Calculated properties

MACE-MPA-0 (machine-learned potential) run on tetragonal Bi2IO4Yb (P4/mmm) finished: formation energy = -1.75 eV per atom
r2SCAN run on monoclinic Cl9Cs4I3Pb4 (Pm), +3% (100) biaxial strain finished: lattice constant a = 9.270 Å, lattice constant b = 4.685 Å, lattice constant c = 17.72 Å, density = 4.449 g/cm³, mean distance to the nearest neighbour = 3.037 Å, shortest distance from Pb to its first shell of neighbours = 2.721 Å
PET-OMAD-S (machine-learned potential) run on In2GaAl2As5 (I-4m2) finished: elastic constant C44 = 39.44 GPa, Poisson's ratio (Hill average) = 0.285, Vickers hardness (empirical estimate) = 4.572 GPa, longitudinal speed of sound in a polycrystal = 4.556 km/s, transverse speed of sound in a polycrystal = 2.498 km/s, elastic Debye temperature = 283.9 K
PBEsol+D3(BJ) run on As2SSe2 (R-3m) finished: volume = 21.0 Å³ per atom
PBEsol run on cubic aluminium monotelluride (Fm-3m) finished: volume = 24.2 Å³ per atom
MACE-MPA-0 (machine-learned potential) run on orthorhombic AlCeNiSn3 (Cmcm) finished: volume = 22.2 Å³ per atom
SevenNet-l3i5 (machine-learned potential) run on monoclinic AgBiCuF8 (Cm), -2.25% [100] uniaxial strain finished: energy relative to the unstrained cell = 0.472 meV/atom, uniaxial stress, positive in tension = -0.430 GPa
rVV10 run on 1T-TiTe2 (P-3m1) finished: theoretical band gap = 0.00 eV [experiment: band gap = 0 eV (metallic, no gap)]
r2SCAN run on tetragonal Cd2Hg2S3Se (P4/mmm), cell parameters taken from Pb2Cd2S3Se finished: mean distance to the nearest neighbour = 2.872 Å, mean distance from the Hg site to its 6 nearest neighbours = 2.897 Å
r²SCAN+D3(BJ) run on rhombohedral In3Se4 (R-3m), -2.4% [1-100] uniaxial strain finished: volume = 25.0 Å³ per atom
LAK run on orthorhombic dicalcium stannate (Pbam), (010) plane strained biaxially by +3%, remaining dimensions unchanged finished: energy relative to the unstrained cell = 20.87 meV/atom, mean in-plane stress, positive in tension = 8.289 GPa
PET-OMat-S (machine-learned potential) run on hexagonal C2SbSnZr4 (P-6m2) finished: bulk modulus = 127 GPa
r2SCAN run on PbGa2 (I4/mmm) finished: formation energy = 0.16 eV per atom
BLYP run on rhombohedral caesium iodate (R3m), -0.8% (0001) biaxial strain (remark: without LO-TO splitting) finished: highest zone-center phonon frequency = 641 cm⁻¹
r²SCAN+D3(BJ) run on cubic C4H12Br4FeP (F-43m) finished: lattice constant a = 11.00 Å, density = 2.330 g/cm³, mean distance to the nearest neighbour = 1.407 Å, shortest distance from C to its first shell of neighbours = 1.090 Å, longest distance from C to its first shell of neighbours = 1.090 Å
HSE06 run on trigonal O6TeW (P3) finished: onset of strong absorption (10 per μm) = 4.055 eV, reflectance at 589 nm = 16.32 %, refractive index at 589 nm = 2.356, extinction coefficient at 589 nm = 0.000, refractive index at 193 nm = 1.585, extinction coefficient at 193 nm = 1.297
r2SCAN run on orthorhombic IrO4Ru (Pmn2_1), -1.2% (001) biaxial strain finished: lattice constant a = 3.109 Å, lattice constant b = 8.884 Å, lattice constant c = 4.573 Å, density = 9.394 g/cm³, mean distance to the nearest neighbour = 1.946 Å, shortest distance from O to its first shell of neighbours = 1.923 Å
LDA run on tetragonal Mg2O3Zn (I4/mmm), +1% (100) biaxial strain finished: theoretical smallest direct gap = 3.240 eV
LDA run on hexagonal AuCuFe2O4 (P-6m2) finished: net magnetic moment = 0.88 μB per atom
r2SCAN run on Sn2Ge3Se5 (Immm), -1.5% biaxial strain in the (001) plane finished: volume = 23.7 Å³ per atom
LDA run on orthorhombic CoRh2Y2 (Immm), under 15 GPa finished: net magnetic moment = 0.14 μB per atom
rVV10 run on monoclinic C12H16CdN2Se8 (C2/m) finished: volume = 15.1 Å³ per atom
RPA@r²SCAN run on hexagonal BiTi (P6_3/mmc), initial structure: NiAs type finished: formation energy = -0.24 eV per atom
optB88-vdW run on tetragonal Co3MnPd3Pt (P4mm) finished: theoretical band gap = 0.00 eV
SevenNet-l3i5 (machine-learned potential) run on orthorhombic Al3Ni3RuTi (Amm2), [100] axis strained by +1.6%, remaining dimensions unchanged finished: energy relative to the unstrained cell = 2.248 meV/atom, uniaxial stress, positive in tension = 3.448 GPa
PET-OMat-S (machine-learned potential) run on rhombohedral CsSe2Sm (R-3m) finished: bulk modulus = 33 GPa
r2SCAN run on GaBSb2 (R3m) finished: density = 5.766 g/cm³, mean distance to the nearest neighbour = 2.402 Å, lattice constant a = 4.023 Å, lattice constant c = 39.96 Å, mean distance from the Sb site to its first shell of neighbours = 2.463 Å
PET-OMat-S (machine-learned potential) run on monoclinic tin niobate (C2/c) finished: volume = 13.7 Å³ per atom [experiment: volume = 12.87 Å³/atom (diffraction)]
r2SCAN run on V2RhPt (Cmmm) finished: volume = 13.7 Å³ per atom
HSE06 run on tetragonal Co2Si2W (I4/mmm) finished: volume = 12.0 Å³ per atom
r²SCAN+D3(BJ) run on rhombohedral Hf3Se8Ti (R-3m), under 6 GPa finished: volume = 22.1 Å³ per atom
MACE-MPA-0 (machine-learned potential) run on tetragonal Co4GeMn2Si (P4/mmm) finished: formation energy = -0.35 eV per atom